Calculated properties

Within GW (G₀W₀@r2SCAN), TiGeO4 [No. 26] is found to have a theoretical energy gap of 5.18 eV.

HgSe [R3m] (on the lattice of CdSe) was studied in DFT (LDA), where its theoretical energy gap equals 0.00 eV. In experiments on unstrained HgSe (F-43m), the band gap is 0.0 eV (zero-gap material).

SrPbHf2O6 [No. 44] was studied in DFT-HSE06, where its theoretical energy gap equals 4.60 eV.

In3NbS4 [No. 217] was studied in DFT-r2SCAN, where its theoretical energy gap equals 2.20 eV.

Within DD-r2SCANH, Rb2Na2ThO4 [C2/m] is found to have a theoretical energy gap of 4.90 eV.

YInO3 [No. 8] was studied in DFT-HSE06, where its theoretical energy gap equals 3.78 eV. Experiment gives YInO3 (P63cm) a band gap of 3.8 eV (powder, diffuse reflectance edge).

Within DFT-HSE06, α-AgGaO2 [R-3m] (-3% biaxial strain in the (0001) plane, other dimensions held) is found to have a theoretical energy gap of 2.12 eV. In experiments on unstrained AgGaO2 (3-layer polytype, R-3m), the band gap is 2.5 eV (powder, diffuse reflectance).

Within rev-vdW-DF2, LuVN2 [No. 194] (constrained to the LuNbN2 lattice) (remark: doubtful: the gap is so narrow that the bands may be crossed or inverted) is found to have a theoretical energy gap of 0.11 eV.

Pb4CdSTe4 [No. 166] was studied in DFT-HSE06, where its theoretical energy gap equals 0.79 eV.

Within AM05, BaPt4Cd [No. 216] is found to have a theoretical energy gap of 0.00 eV.

ZnGa2STe2Se [No. 1] (under biaxial strain of +0.8% in the (100) plane) was studied in r2SCAN0, where its theoretical energy gap equals 2.60 eV.

Cu6GaGe [No. 187] was studied in DFT-HSE06, where its theoretical energy gap equals 0.00 eV.

Within DFT-HSE06, ZrO2 [No. 12] (constrained to the TiO2 lattice) is found to have a theoretical energy gap of 5.60 eV. Experimentally, unstrained ZrO2 (phase not stated) has a band gap of 5.6 eV (nominal reported gap).

Li2Ta3Nb3O16 [No. 5] was studied in DFT-HSE06, where its theoretical energy gap equals 4.60 eV.

wurtzite CdSe was studied in DD-RSH-CAM, where its theoretical energy gap equals 1.71 eV. As measured, CdSe (P63mc) has a band gap of 1.7 eV (300 K).

Within DFT-PBEsol, Au2Pd2In [No. 12] (constrained to the Au2Cu2In lattice) is found to have a theoretical energy gap of 0.00 eV.

Within LAK, CsCl-type CoSi is found to have a theoretical energy gap of 0.00 eV.

Within HLE16, ZnCdSn2P3As [No. 1] (under biaxial strain of +1% in the (001) plane) is found to have a theoretical energy gap of 0.76 eV.

Si2C3 [No. 12] was studied in evGW0@r2SCAN, where its theoretical energy gap equals 1.56 eV.

Within WC, WC-type ZrS is found to have a theoretical energy gap of 0.00 eV. When ZrS (NaCl type, Fm-3m) is measured, the band gap is 0 eV (a metal, no gap).

Within B3LYP+SOC, Sr2CdSb2 [Cmc21] is found to have a theoretical energy gap of 1.38 eV.

B5P3NSb [No. 160] was studied in DFT-PBEsol, where its theoretical energy gap equals 0.00 eV.

Cu3In2FeS6 [No. 5] was studied in DFT-HSE06 (remark: not the ground state; doubtful), where its theoretical energy gap equals 0.87 eV.

Ti6NbV2Zn3 [Cmmm] was studied in DFT-HSE06, where its theoretical energy gap equals 0.00 eV.